{"compound": "Y₄Ta₂In₃C₃", "space_group": "C2/c, #15", "method": "r2SCAN", "volume [Å³/atom]": 19.6}
{"compound": "RbK₃Na₂As₂", "space_group": "P3m1, #156", "method": "r²SCAN+rVV10", "volume [Å³/atom]": 32.5}
{"compound": "CsKMgCl4", "space_group": "P21/m", "method": "r²SCAN+rVV10", "volume [Å³/atom]": 30.5}
{"compound": "Sr₃Rh₄As₄", "space_group": "I4̄3m, #217", "method": "r2SCAN", "volume [Å³/atom]": 20.9}
{"compound": "Cs2LaCeS4", "space_group": "P-3m1", "method": "r²SCAN+rVV10", "volume [Å³/atom]": 31.8}
{"compound": "WRuAl", "space_group": "Cmcm", "method": "r2SCAN", "volume [Å³/atom]": 14.3}
{"compound": "SrLa₂Cu₂O₆", "space_group": "I4/mmm, #139", "method": "r²SCAN+U", "volume [Å³/atom]": 13.4}
{"compound": "SbSeBr", "space_group": "Pnma", "method": "r²SCAN+rVV10", "volume [Å³/atom]": 29.3}
{"compound": "NaAg2Be2F7", "space_group": "R32", "method": "r2SCAN", "volume [Å³/atom]": 12.4}
{"compound": "BaCuCm₂O₅", "space_group": "P4/mbm, #127", "method": "r²SCAN+U", "volume [Å³/atom]": 14.3}
{"compound": "LiAcMn₂H₈", "space_group": "R3̄, #148", "method": "r2SCAN", "volume [Å³/atom]": 9.7}
{"compound": "Rb2SnSeS2", "space_group": "C2/m", "method": "r²SCAN+rVV10", "volume [Å³/atom]": 33.3}
{"compound": "Na₆SeO₆", "space_group": "R3̄, #148", "method": "r2SCAN", "volume [Å³/atom]": 12.3}
{"compound": "Rb₂GeAs₂", "space_group": "Ibam, #72", "method": "r²SCAN+rVV10", "volume [Å³/atom]": 32.9}
{"compound": "Sr₃Ge₅", "space_group": "Fdd2, #43", "method": "r2SCAN", "volume [Å³/atom]": 27.0}
{"compound": "SrGdAgTe₂Se", "space_group": "Cmcm, #63", "method": "r²SCAN+rVV10", "volume [Å³/atom]": 28.8}
{"compound": "Cs₂HgSb₄S₈", "space_group": "P1̄, #2", "method": "r²SCAN+rVV10", "volume [Å³/atom]": 30.5, "measured": "volume 30.05 Å³/atom (296 K, diffraction)"}
{"compound": "Ba₂LuRhO₆", "space_group": "Fm3̄m, #225", "method": "r2SCAN", "volume [Å³/atom]": 14.1}
{"compound": "Zr₆RuAs₂", "space_group": "P6̄2m, #189", "method": "r2SCAN", "volume [Å³/atom]": 19.9}
{"compound": "GdCd₃", "space_group": "P6₃/mmc, #194", "method": "r2SCAN", "volume [Å³/atom]": 23.6}
{"compound": "Ba₂SrPuO₆", "space_group": "P2₁/c, #14", "method": "r2SCAN", "volume [Å³/atom]": 17.1}
{"compound": "La₃Pt₄Sn₄", "space_group": "Immm, #71", "method": "r2SCAN", "volume [Å³/atom]": 24.7}
{"compound": "Ba₃ScTi₂O₉", "space_group": "P3̄m1, #164", "method": "r2SCAN", "volume [Å³/atom]": 13.4}
{"compound": "La5IrGe2", "space_group": "Pnma", "method": "r2SCAN", "volume [Å³/atom]": 29.3}